First-principles data

compound & symmetry & system & functional & result & expt. \\
\hline
HfGeSi$_2$O$_8$ & P3m1 & - & revTPSS & calculated electronic band gap 4.6 eV & - \\
ordered BaZr$_{0.5}$Ti$_{0.5}$O$_3$ & P4mm & -2.4% biaxial strain in the (001) plane & r²SCAN+rVV10 & calculated electronic band gap 2.2 eV & unstrained BaZr0.5Ti0.5O3 (alloy, Pm-3m): band gap = 3.3 eV (diffuse reflectance) \\
In$_2$NSb & P3m1 & - & LDA & average DOS within approximately ±0.2 eV of the Fermi level 0.347 states/eV per atom & - \\
NiPdPtFe & Cmmm & +0.75% biaxial strain in the (001) plane & EAM (force field) & V/N 13 Å³ per atom & - \\
TiCa$_6$O$_8$ & Fm$\bar{3}$m & - & SevenNet-0 (machine-learned potential) & formation energy per atom -3.0 eV per atom & - \\
σ-AlTa$_2$ & - & -1% uniaxial strain along [110] & MACE-MPA-0 (machine-learned potential) & strain energy 1.229 meV/atom; uniaxial stress σ (positive in tension) -2.293 GPa & - \\
Mo$_2$WN$_3$ & P$\bar{3}$m1 & - & PBEsol & average DOS within approximately ±0.4 eV of the Fermi level 0.453 states/eV per atom; relative energy E$_{rel}$ (reference: P$\bar{6}$m2 ordering) -2.145 meV/atom & - \\
Ni$_3$CoSi$_8$ & P4/mmm & - & PBE & lattice parameter a 3.837 Å; c 10.75 Å; density 4.822 g/cm³; average nearest-neighbour interatomic distance 2.328 Å & - \\
ordered Cd$_{0.25}$Zn$_{0.75}$O & P3m1 & -1.5% biaxial strain in the (0001) plane & LAK & calculated min. direct gap 0.700 eV & Cd0.25Zn0.75O (alloy, P63mc): band gap = 2.46 eV (film, near-band-edge luminescence) \\
Ba2Pt5Pd5 & Cmmm & - & PBEsol & average DOS within approximately ±0.4 eV of the Fermi level 0.740 states/eV per atom & - \\
ordered In$_{0.5}$Sc$_{0.5}$N & P3m1 & - & LDA & V/N 14 Å³ per atom & - \\
Cu$_2$SeP & R$\bar{3}$m & - & PBEsol & formation energy per atom 0.0 eV per atom & - \\
willemite-II Si$_3$N$_4$ & - & +2% biaxial strain in the (001) plane & PBE & calculated electronic band gap 3.9 eV & unstrained Si3N4 (γ, spinel, Fd-3m): band gap = 5.05 eV (direct) \\
AlTi$_6$SiC$_4$ & P$\bar{6}$m2 & -1.5% biaxial strain in the (0001) plane & MACE-MPA-0 (machine-learned potential) & strain energy 7.972 meV/atom; mean biaxial stress (tension positive) -7.075 GPa & - \\
zincblende AlP & - & - & PBE & V/N 21 Å³ per atom & - \\
SnAgAu$_2$ & P$\bar{6}$m2 & on the lattice of Au2CuSn & PBEsol & average DOS within approximately ±0.2 eV of the Fermi level 0.341 states/eV per atom; ⟨v$_F$⟩ 10.27 10⁵ m/s & - \\